crystal & symmetry & case & experimental value & theory & remark & resistivity at 300 K [μΩ cm] \\
\hline
TaWMoRu & F-43m, #216 & - & - & DFT-PBEsol & - & 40.6 \\
Cu3Au-type ZrIr3 & - & +3% equibiaxial strain in (001), other strain components zero & - & DFT-PBEsol & - & 13.2 \\
W3Ni & Pm-3m & - & - & DFT-PBEsol & - & 14.0 \\
NaTl-type LiZn & - & - & - & DFT-PBEsol & - & 7.3 \\
ZnCu & Pmma, #51 & - & ZnCu (Pm-3m): resistivity = 5 μΩ cm & DFT-PBEsol & - & 3.6 \\
TaMo & Pm-3m & - & - & DFT-r2SCAN & - & 4.7 \\
NaTl-type LiGa & - & - & - & DFT-PBEsol & doubtful & 36.4 \\
B2 AlRu & Pm-3m, #221 & - & resistivity = 14.3 μΩ cm (polycrystal, 300 K, van der Pauw) & DFT-r2SCAN & - & 6.9 \\
D022 TaAl3 & - & -2.4% isotropic strain within the (110) plane & unstrained TaAl3 (I4/mmm): resistivity = 141.9 μΩ cm & DFT-PBEsol & doubtful & 21.6 \\
TaGeSi & P4/nmm, #129 & cell parameters taken from WGeSi & unstrained TaGeSi (P6222): resistivity = 60 μΩ cm (298 K) & DFT-PBEsol & - & 8.4 \\
3R-CaSi2 & R-3m, #166 & under an applied pressure of 4 GPa & CaSi2 (3-layer polytype, R-3m) at ambient pressure: resistivity = 33.2 μΩ cm (polycrystal, 273 K) & DFT-PBEsol & - & 31.9 \\
ZrWAlC & P63mc, #186 & cell parameters taken from NbWAlC & - & DFT-PBEsol & - & 28.3 \\